DD-RSH-CAM gives Ca1 O6 Sn1 W1 (P312) a calculated energy band gap of 5.45 eV.
WC predicts that Ca4 Cl5 P1 (C2/m) (+2% uniaxial strain along [100], other dimensions held) has a calculated energy band gap of 1.91 eV.
Measurements on LiZnAs (F-43m) at ambient pressure find a band gap of 1.51 eV (300 K, optical absorption edge). HSE06 predicts that Nowotny–Juza lithium zinc arsenide (at 6 GPa) has a calculated energy band gap of 1.55 eV.
When unstrained TiAl3 (phase not stated) is measured, the band gap is 0 eV (metallic, no gap). HSE12s gives L12 TiAl3 (Pm-3m) (+1% uniaxial strain along [110], other dimensions held) a calculated energy band gap of 0.00 eV.